First-principles data

DFT (PBE) gives ZrB$_2$ (space group #191) (on the lattice of TaB2) an elastic constant C33 of 644.8 GPa, an elastic constant C44 of 367.1 GPa, a Poisson's ratio (Hill average) of 0.177, a longitudinal speed of sound in a polycrystal of 10.72 km/s, a transverse speed of sound in a polycrystal of 6.720 km/s and an elastic Debye temperature of 1054 K. In the lab, unstrained ZrB2 (P6/mmm) shows a C33 of 436 GPa (single crystal, 300 K, rectangular parallelepiped resonance), a C44 of 247.5 GPa (single crystal, 300 K) and a Debye temperature of 585 K. In the lab, unstrained ZrB2 (hexagonal, P6/mmm) shows a Poisson's ratio of 0.15. r2SCAN meta-GGA predicts that Ga3As2Sb (space group P3m1) (on the lattice of In3As2Sb) has an elastic constant C33 of 60.25 GPa, an elastic constant C44 of 26.32 GPa, a Poisson's ratio (Hill average) of 0.004, a longitudinal speed of sound in a polycrystal of 3.572 km/s, a transverse speed of sound in a polycrystal of 2.521 km/s and an elastic Debye temperature of 259.9 K. DFT (PBEsol) gives CuAu-ordered Ga$_2$PAs (space group #115) an elastic constant C33 of 121.1 GPa, an elastic constant C44 of 60.64 GPa, a Poisson's ratio (Hill average) of 0.242, a Vickers hardness (empirical estimate) of 7.246 GPa, a longitudinal speed of sound in a polycrystal of 5.431 km/s and a transverse speed of sound in a polycrystal of 3.170 km/s. rev-vdW-DF2 predicts that WS$_2$ (space group #194) (on the lattice of WSe2) has an elastic constant C33 of 8.99 GPa, an elastic constant C44 of 8.60 GPa and a Poisson's ratio (Hill average) of 0.140. DFT (PBEsol) gives AlY$_2$ScO$_6$ (space group #146) an elastic constant C33 of 202.7 GPa, an elastic constant C44 of 76.93 GPa, a Poisson's ratio (Hill average) of 0.308, a longitudinal speed of sound in a polycrystal of 7.477 km/s, a transverse speed of sound in a polycrystal of 3.939 km/s and an elastic Debye temperature of 572.8 K. DFT (PBEsol) predicts that SiGe (space group R-3m) has an elastic constant C33 of 172.1 GPa, an elastic constant C44 of 50.37 GPa, a Poisson's ratio (Hill average) of 0.219, a Vickers hardness (empirical estimate) of 8.459 GPa, a longitudinal speed of sound in a polycrystal of 6.304 km/s and a transverse speed of sound in a polycrystal of 3.780 km/s. PBE+D3(BJ) predicts that ReSSe (space group #164) has an elastic constant C33 of 73.91 GPa, an elastic constant C44 of 18.38 GPa and a Poisson's ratio (Hill average) of 0.266. rev-vdW-DF2 gives GeBrI (space group #156) an elastic constant C33 of 22.50 GPa and an elastic constant C44 of 7.37 GPa.